DFT results

crystal & symmetry & case & theory & remark & result & measured \\
\hline
SnSi$_{4}$C$_{3}$Ge$_{2}$ & P3m1 & - & DFT (PBE) & doubtful: it includes the strain energy of another functional's geometry & E$_{f}$ 0.08 eV per atom & - \\
SnGeSeTe & Pmn2$_{1}$ & - & rev-vdW-DF2 & doubtful: the gap is so narrow that the bands may be inverted & CBM effective mass 0.24 m_0 & - \\
AlGaAs$_{2}$ & P3m1 & - & GLLB-SC & - & calculated VBM–CBM gap 1.43 eV & - \\
Ga$_{2}$SeS & - & 2D slab, biaxial in-plane strain ε = +1.5% & DFT (PBEsol) & - & average nearest-neighbor distance 2.419 Å; thickness between the outermost atoms 4.676 Å; min. Ga–1NN distance 2.385 Å; d$_{max}$ from Ga to its first coordination shell 2.461 Å & - \\
HfNbC$_{2}$ & P4/mmm & - & DFT (PBE) & - & E$_{f}$ -0.81 eV per atom & - \\
tantalum diboride (TaB$_{2}$) & P6$_{3}$/mmc & - & SevenNet-0 (machine-learned potential) & - & C44 94.52 GPa; Voigt-Reuss-Hill Poisson ratio ν$_{VRH}$ 0.310; polycrystalline longitudinal elastic wave velocity v$_{l}$ 6.403 km/s; polycrystalline shear wave velocity 3.357 km/s; Debye characteristic temperature from elastic data 521.2 K & TaB2 (P6/mmm): Debye temperature = 452 K (calorimetric, low-temperature heat capacity) \\
In2AlP3 & P3m1 & -1% biaxial strain in the (11-20) plane & GLLB-SC & - & calculated minimum direct energy gap 2.124 eV & - \\
BaIn$_{2}$HfO$_{6}$ & P4/mmm & - & r2SCAN+rVV10 & - & CBM effective mass 0.63 m_0 & - \\
WTiCN & P-3m1 & +1.5% biaxial strain parallel to (0001), zero out-of-plane strain & DFT (PBE) & - & electronic DOS g(E$_{F}$) 0.690 states/eV per atom & - \\
In$_{2}$Ga$_{2}$PSbAs$_{2}$ & C2 & uniaxial strain ∥ [010]: +1% & DFT (PBE) & - & d$_{max}$ from P to its first coordination shell 2.593 Å; average Poisson strain -0.317 % & - \\
ZnInPS & R3m & - & PET-OMAD-S (machine-learned potential) & - & volume 22.6 Å³/atom & - \\
CsBi$_{2}$ & Fd-3m & - & DFT (PBE) & doubtful: the k-mesh, or the interpolation on it, may be too coarse & DOS near E$_{F}$ (about ±0.2 eV) 0.717 states/eV per atom & - \\
SrPbTi$_{2}$O$_{6}$ & I-42m & +2.25% biaxial strain parallel to (110), zero out-of-plane strain & SevenNet-0 (machine-learned potential) & - & strain energy E$_{s}$ -1.637 meV atom⁻¹; average in-plane stress (tensile positive) 2.948 GPa & - \\
Sr$_{2}$HfGeO$_{6}$ & Fm-3m & - & DFT (PBEsol) & - & calculated minimum direct energy gap 4.472 eV & - \\
B6P5N & Cm & +3% shear strain between [100] and [010] & HSE06@PBE & - & calculated VBM–CBM gap 1.89 eV & - \\
NiTi & P4/mmm & - & MEAM (force field) & - & volume 13.5 Å³/atom & NiTi (P21/m): volume = 13.73 Å³/atom (diffraction) \\
Hf$_{5}$CO$_{4}$ & R-3m & in the unit cell of Hf$_{5}$CN$_{4}$ & DFT (PBE) & - & calculated VBM–CBM gap 0.00 eV & - \\
GaAl$_{2}$P$_{2}$Sb & P3m1 & - & HSE06 hybrid DFT & - & calculated VBM–CBM gap 0.72 eV & - \\
HfTi$_{3}$Si$_{8}$ & C222 & - & DFT (PBE) & - & d$_{max}$ from Si to its first coordination shell 3.314 Å & - \\
Nb5MoC3B3 & P3m1 & at 5 GPa & MS2 & - & DOS near E$_{F}$ (about ±0.4 eV) 0.416 states/eV per atom & - \\
Ti$_{2}$MoS$_{2}$Se$_{4}$ & P3m1 & - & rev-vdW-DF2 & - & DOS near E$_{F}$ (about ±0.2 eV) 0.315 states/eV per atom & - \\
L21 TaRu$_{2}$Al & - & - & AM05+SOC & - & DOS near E$_{F}$ (about ±0.2 eV) 0.039 states/eV per atom & - \\
YAl$_{2}$N$_{3}$ & P-3m1 & - & DFT (PBE) & - & volume 10.5 Å³/atom & - \\
Ga$_{5}$AlN$_{6}$ & P3m1 & -3.6% biaxial strain parallel to (10-10), zero out-of-plane strain & r2SCAN meta-GGA & - & minimum optical phonon frequency ω$_{min}$ at the Γ point (imaginary modes negative) 78.59 1/cm; mean high-frequency relative permittivity 4.957; static refractive index n(0) averaged over directions 2.226 & - \\